First-principles data

- CaHg₂Pt₃O₆ (space group P-3m1, #164): r²SCAN+rVV10 magnetic moment 0.00 μB per atom
- CaC (space group Cmcm, #63): r2SCAN volume 16.3 Å³ per atom
- LiMgF₃ (space group R-3, #148): PBEsol static dielectric constant 7.6
- AgIBr (space group Cm, #8): LDA density 6.18 g/cm³, states at Fermi level 0.51 per eV per atom
- double perovskite LiSr₂ReO₆ (space group Fm-3m, #225): r²SCAN with independent particles and HSE06's gap, at 589 nm birefringence at 589 nm, if that lies below the direct gap 0.000, refractive index at 589 nm, if that lies below the direct gap 2.36
- Sn₃S₂Cl₂ (space group R-3m, #166): HSE06 calculated band gap 0.86 eV
- InGa₃AsP₃ (space group Cm, #8): r²SCAN+rVV10 hole mass in the heaviest direction 3.21 mₑ, holes' distance to the next band at their edge 0.18 eV, electrons' least distance to the next band, among the states near their edge 0.47 eV, holes' least distance to the next band, among the states near their edge 0.10 eV, distance from the electrons' edge to the other spin's 0.00 eV, distance from the holes' edge to the other spin's 0.00 eV
- SnO (space group Iba2, #45): HSE06 calculated band gap 1.98 eV; vs expt.: SnO (P4/nmm): band gap = 0.7 eV (indirect, optical absorption)
- Hf₃Zr₃TcSb₂ (space group P-62m, #189): r2SCAN density 9.87 g/cm³, cohesive energy 5.85 eV/atom, states at Fermi level 0.858 per eV per atom
- KPb2SbTe4 (space group P63/mmc): r²SCAN+rVV10 volume 35.0 Å³ per atom
- TlScTe₂ (space group R-3m, #166): r²SCAN, of the electrons alone birefringence 0.116, refractive index 3.323
- Sb₂Te₃ (space group C2/m, #12): r²SCAN, averaged at 300 K mean hole mass 0.17 mₑ; vs expt.: Sb2Te3 (R-3m): hole mass = 0.34 m_e (300 K)
- RbPt₂Se₃ (space group R-3m, #166): r²SCAN+rVV10 static dielectric constant 10.5
- LuTiNbO6 (space group Cm): r2SCAN volume 12.7 Å³ per atom
- K₂O (space group Pnma, #62): HSE06+D3 magnetic moment 0.00 μB per atom
- PbCN2 (space group C2/m): r²SCAN+rVV10 volume 16.2 Å³ per atom; vs expt.: PbCN2 (Pna21): volume = 15.75 Å³/atom (diffraction)